First-principles data

Tl3ClBr2 (No. 71) was studied in r2SCAN meta-GGA, where its heat of formation equals -1.09 eV per atom.

AgGePSe (No. 160) was studied in HSE06 hybrid DFT (remark: without LO-TO splitting), where its highest optical phonon frequency at Γ equals 377 cm^-1.

Ca3Al4Zn2 (No. 189) was studied in SCAN+rVV10, where its heat of formation equals -0.29 eV per atom.

Within DD-PBE0, ordered In0.2Al0.8N (No. 160) is found to have a theoretical minimum direct band gap of 2.914 eV. When In0.2Al0.8N (alloy, P63mc) is measured, the band gap is 4.24 eV (film, along c, 300 K, spectroscopic ellipsometry).

zinc-blende BeTe was studied in DFT (PBEsol), where its theoretical minimum direct band gap equals 3.592 eV. In experiments on BeTe (F-43m), the smallest direct gap is 4.1 eV (zinc blende, 300 K, optical reflection).

ZnSc2ZrN4 (No. 82) was studied in PBEsol0, where its lowest optical-branch frequency at the BZ center (negative for an imaginary mode) equals 170.7 cm^-1.

Within r2SCAN meta-GGA, BaSrPb2O6 (No. 44) is found to have a lowest optical-branch frequency at the BZ center (negative for an imaginary mode) of -58.59 cm^-1.

NbFePtPd (No. 119) (lattice parameters set to VFePtPd values) was studied in r2SCAN meta-GGA, where its lowest optical-branch frequency at the BZ center (negative for an imaginary mode) equals 152.8 cm^-1.

In2B2AsSb3 (P-4m2) was studied in r2SCAN meta-GGA, where its average volume per atom equals 24.4 Å3/atom.

Au4Se4Br3F (No. 1) was studied in r2SCAN meta-GGA, where its electron band mass equals 0.39 mₑ.

Within DFT (PBEsol), GeTiO4 (No. 65) (lattice parameters set to GeSiO4 values) is found to have a theoretical minimum direct band gap of 1.499 eV.

Co2NbSi2 (No. 69) was studied in r2SCAN meta-GGA, where its lattice parameter a equals 5.092 Å, its unit-cell parameter b equals 5.094 Å, its unit cell dimension c equals 9.691 Å, its ρ equals 7.053 g/cc, its average nearest-neighbour interatomic distance equals 2.320 Å and its mean interatomic distance between niobium and its 16 nearest neighbouring atoms equals 2.908 Å.

Within HSEsol, GeSi9C2 (Pmm2) (+0.8% uniaxial strain along [100]) is found to have an average volume per atom of 16.3 Å3/atom.

H-phase Ti2AlC was studied in HISS+SOC, where its theoretical band-gap energy equals 0.00 eV. Experiment gives Ti2AlC (P63/mmc) a band gap of 0 eV (MAX phase, a metal, no gap).

Within PET-OMat-S+D3(BJ) (machine-learned potential), MgGa2Se4 (No. 166) is found to have a heat of formation of -0.77 eV per atom.

V3CuN (No. 221) (lattice parameters set to Co3CuN values) was studied in r2SCAN meta-GGA (remark: without LO-TO splitting), where its highest optical phonon frequency at Γ equals 919 cm^-1.

ordered Ga0.25Al0.75N (No. 12) was studied in HSE06 hybrid DFT, where its average volume per atom equals 8.5 Å3/atom.

Within r2SCAN meta-GGA, MgHgZn2TeSe3 (No. 8) is found to have a ρ of 5.610 g/cc, an average nearest-neighbour interatomic distance of 2.532 Å, a lattice parameter a of 8.363 Å, a unit-cell parameter b of 8.426 Å, a unit cell dimension c of 7.351 Å and a ∠(a, c) of the conventional cell of 124.6 °.

LaPdInGa2 (No. 119) was studied in r2SCAN meta-GGA, where its heat of formation equals -0.73 eV per atom.

Al4BP5 (No. 160) was studied in DFT (PBEsol), where its average volume per atom equals 18.7 Å3/atom.

RhPt3 (No. 47) was studied in HSE12s, where its electronic density of states near the Fermi level (within about 0.2 eV) equals 1.301 states/eV per atom and its average Fermi velocity equals 3.697 10⁵ m/s.

Within r2SCAN meta-GGA, Hg3In3As2PSe3 (Cm) (remark: without LO-TO splitting) is found to have a highest optical phonon frequency at Γ of 314 cm^-1.

HfZrPtTe6 (No. 8) was studied in r²SCAN+SOC, where its theoretical band-gap energy equals 0.00 eV.

BSiPN4 (No. 146) was studied in TM, where its average volume per atom equals 11.8 Å3/atom.

Rb2PbSb2 (No. 72) was studied in r2SCAN meta-GGA (remark: doubtful), where its hole effective mass (harmonic mean over directions) equals 1.050 mₑ.

Within r2SCAN meta-GGA, WMoGe2Si2 (No. 8) is found to have an intrinsic resistivity at 300 K of 17.3 uOhm cm.

SrCdAsI (No. 166) ((0001) biaxial strain, ε = +1%) was studied in CAM-B3LYP (remark: doubtful: the k-mesh, or the interpolation on it, may be too coarse), where its theoretical band-gap energy equals 4.25 eV.

Within DFT (PBEsol), ScAlO3 (No. 148) is found to have a heat of formation of -3.34 eV per atom.

In2GaP2Sb (No. 119) (pressurized to 2 GPa) was studied in DFT (PBEsol), where its theoretical band-gap energy equals 0.18 eV.

AgAlSO5 (No. 15) was studied in r²SCAN+D3(BJ)-ATM (remark: doubtful: it includes the strain energy of another functional's geometry), where its heat of formation equals -1.75 eV per atom.

Within DFT (PBEsol), Ir2In3 (No. 164) is found to have a heat of formation of -0.11 eV per atom.

Within r2SCAN meta-GGA, Hf2AuCu (No. 123) is found to have a basal-plane ρλ of 10.88 10⁻¹⁶ Ω m² and an out-of-plane (c-axis) ρλ product of 10.27 10⁻¹⁶ Ω m².